First-principles data

GaNi (Pm-3m, No. 221), (111) slab, complementary Ga and Ni terminations from cleaving a 0.83 Å interplanar gap, 16.6 Å slab, geometry optimized with 1×1 periodicity by r²SCAN => work function (on the side cut with Ga outermost) 4.73 eV, work function (on the side cut with Ni outermost) 4.56 eV
iridium (Fm-3m, No. 225), triangular Ir island of 15 atoms on the (111) surface, unreconstructed, monolayer-high, unfaulted stacking, 6×6 supercell, B-type step edges (triangular microfacets) by PBEsol => work function 5.11 eV
Pt (Fm-3m), (11 -1 1) surface, unreconstructed, vicinal to (100) by r²SCAN+rVV10 on rescaled PBEsol geometries (remark: not checked against measurements) => work function 5.76 eV
nickel (Fm-3m, No. 225), (301) slab, vicinal to (100), no surface reconstruction by r²SCAN+rVV10 on rescaled PBEsol geometries (remark: not checked against measurements) => work function 4.60 eV; vs experimental value: Ni (Fm-3m): work function 5.15 eV (clean metal electrode)
iridium monosilicide (Pnma, No. 62), (001) slab, MnP structure type, b < a < c setting, 18.8 Å thick slab, 1×1 relaxation cell, cut across an interplanar spacing of 0.79 Å, both faces Si-terminated by r²SCAN (remark: r2SCAN probably overstates the clean faces' magnetism) => work function 4.89 eV; vs experimental value: IrSi (Pnma): work function 5.08 eV (photoemission in UHV)
cobalt metal (P6$_3$/mmc, No. 194), (40-43) slab, miscut from (10-11), no reconstruction, short first interlayer spacing on the terrace, lowest-energy step-edge termination (PBEsol), minimum coordination number 8 at Co by LDA on rescaled PBEsol geometries (remark: not checked against measurements) => work function 5.22 eV; vs experimental value: Co (hcp, P63/mmc): work function 4.92 eV (He I UPS)
SnAu (P6$_3$/mmc, No. 194), (0001) slab, isostructural with NiAs, relaxed (1×1) slab 16.8 Å thick, cleaved at a 1.40 Å layer spacing, the two surfaces terminated by Sn and Au respectively by r²SCAN (remark: the clean faces are a reconstruction, which may need heat to form) => work function (on the side cut with Sn outermost) 4.33 eV, work function (on the side cut with Au outermost) 4.05 eV
Nb (Im-3m), cleavage through a sheet of interstitial H in the (110) plane, 3.24 H per nm² or 1 per 4 primitive cells of the plane, neutral cell, cut between atomic planes 2.34 Å apart, with H on the relaxed surface after cleaving by r²SCAN => work function (of the face with H) 4.44 eV
Ti2AlC (P63/mmc), (10-10) surface, MAX-phase structure, 15.9 Å slab, relaxed in the 1×1 cell, a corrugated cut whose sides interlock by 0.88 Å, with Al outermost on both sides by r²SCAN (remark: r2SCAN probably overstates the clean faces' magnetism) => work function 4.06 eV